* VMo3S7Se (Cm, no. 8), -2% [001] uniaxial strain: HSE06+D3(BJ) calculated energy gap 0.00 eV
* plutonium iridium boride PuIr3B2 (P6/mmm, no. 191), +2.4% biaxial (0001) strain at constant perpendicular cell length: r2SCAN meta-GGA magnetization M 0.89 μ_B/atom
* Ta-Mn-Au compound TaMn4Au (F-43m, no. 216): r2SCAN meta-GGA magnetization M 2.08 μ_B/atom
* ordered In0.125Ga0.375Al0.5As (C2, no. 5): DFT (PBEsol) calculated energy gap 0.77 eV
* Co-Pd-Ni compound Co2Pd3Ni3 (Pmmm, no. 47): vdW-DF-cx calculated energy gap 0.00 eV
* barium titanium selenide (P3m1, no. 156), lattice parameters set to BaTiS3 values: WC calculated energy gap 0.35 eV; vs expt.: unstrained BaTiSe3 (P31c): band gap = 0.2 eV (lowest absorption edge in polarised infrared transmission)
* CrAsSe4 (C2/m, no. 12), moments aligned ↑↑↓: rev-vdW-DF2 magnetization M 0.11 μ_B/atom
* strontium nickelate (P6_3mc, no. 186): r2SCAN meta-GGA electron effective mass m* 1.56 mₑ
* MoFeGaC (P-3m1): DFT (PBEsol) ΔE_f -0.15 eV atom⁻¹
* Sr2NI (R-3m): HSE06 hybrid DFT elastic stiffness constant C33 83.38 GPa, elastic stiffness constant C44 23.76 GPa, Poisson's ratio (Voigt–Reuss–Hill average) 0.250, longitudinal wave velocity of the polycrystalline aggregate 4.075 km/s, transverse acoustic velocity v_T in polycrystalline form 2.353 km/s, θ_D^el 259.5 K
* gold tin antimonide AuSnSb (P3m1, no. 156): DFT (PBEsol) ΔE_f -0.12 eV atom⁻¹
* magnesium silver aluminum telluride MgAgAlTe3 (Cm, no. 8): PET-MAD-S 1.6 (machine-learned potential) ΔE_f -0.64 eV atom⁻¹
* boron nitride (F-43m, no. 216): v2-sregTM onset of the high-absorption region (α ≥ 10/μm) 9.262 eV, reflectance R at λ = 589 nm 13.32 %, index of refraction at 589 nm 2.149, k (589 nm) 0.000, index of refraction at 193 nm 2.404, k (193 nm) 0.000; vs expt.: refractive index = 2.12 (cubic)
* Fe6BGe2 (P-62m, no. 189): rMGGAC magnetization M 1.54 μ_B/atom
* Pb3Mg2Se2Te3 (R3m, no. 160): r2SCAN meta-GGA ΔE_f -0.77 eV atom⁻¹
* Mo4Co3Pt3 (P3m1), on the lattice of Mo4Co3Ni3: DFT (PBEsol) calculated energy gap 0.00 eV
* phosphorus (R-3m, no. 166), +2.4% strain along the [0001] axis, no transverse cell relaxation: HSE06+D3 calculated direct band gap 4.178 eV, energy relative to the unstrained structure 0.332 meV per atom, σ (uniaxial, tension positive) 0.175 GPa; vs expt.: unstrained P (black phosphorus (orthorhombic), Cmce): band gap = 0.33 eV (4.4 K, scanning tunneling spectroscopy)
* silver dimolybdate (P-1, no. 2), -1% isotropic strain within the (100) plane: r2SCANh calculated direct band gap 3.151 eV; vs expt.: unstrained Ag2Mo2O7 (P-1): smallest direct gap = 2.71 eV (diffuse reflectance)
* Bi4As2Te3 (P-3m1, no. 164): SevenNet-l3i5+D3(BJ) (machine-learned potential) (remark: without LO-TO splitting) top zone-centre optical mode 147 1/cm
* indium lead fluoride In2PbF4 (I4/mmm, no. 139): GW (G0W0@PBEsol) calculated direct band gap 3.244 eV, median optical transition energy 5.349 eV
* Rh-Cu-Sn compound RhCuSn3 (I4mm, no. 107): BEEF-vdW volume per atom 21.1 Å³ per atom
* Nb-Ru-In compound Nb3Ru4In (R-3m, no. 166), +1.5% isotropic strain within the (0001) plane: DFT (PBEsol) density of states within about 0.2 eV of the Fermi energy 1.075 states/eV per atom, energy relative to the unstrained structure 8.033 meV per atom, ⟨σ_∥⟩ (tension positive) 5.233 GPa
* lanthanum scandium gallium oxide La4ScGa3O12 (P-1, no. 2), lattice parameters set to La4AlGa3O12 values: HSE06 hybrid DFT calculated direct band gap 6.346 eV, Voigt–Reuss–Hill shear modulus 98.14 GPa, Young's modulus (Voigt–Reuss–Hill average) 256.3 GPa, Poisson's ratio (Voigt–Reuss–Hill average) 0.306, longitudinal wave velocity of the polycrystalline aggregate 6.975 km/s, transverse acoustic velocity v_T in polycrystalline form 3.687 km/s
* thallium lithium iridium chloride TlLiIrCl6 (P312, no. 149): DFT (PBEsol) ρ 4.699 g/cm^3, average distance from each atom to its closest neighbor 2.412 Å, unit-cell parameter a 6.328 Å
* Co-Au-In-Sn compound Co2Au10InSn3 (Cm, no. 8), ferromagnetic order: DFT (PBEsol) magnetization M 0.15 μ_B/atom
* SrAs2Se3S (P1), P1 order with 59% unlike pairs: DFT (PBEsol) energy relative to the P1 ordering with 54% unlike pairs 22.23 meV per atom
* ordered SrZr0.5Hf0.5O3 (Fm-3m, no. 225), lattice parameters set to Sr2ZrTiO6 values: HSE06 hybrid DFT calculated direct band gap 5.271 eV
* copper mercury gallium sulfide CuHg2GaS4 (Aem2, no. 39): r2SCAN meta-GGA calculated energy gap 0.00 eV
* CoAlGe (I-4m2): r2SCAN meta-GGA ρ 6.117 g/cm^3, average distance from each atom to its closest neighbor 2.409 Å
* Sr-Cu compound SrCu3 (R-3m, no. 166): DFT (PBEsol) volume per atom 19.2 Å³ per atom
* CuAgNi2Al2 (Amm2): DFT (PBEsol) ΔE_f -0.29 eV atom⁻¹
* Cd4ZnO5 (R3m): MACE-MPA-0 (machine-learned potential) ΔE_f -1.19 eV atom⁻¹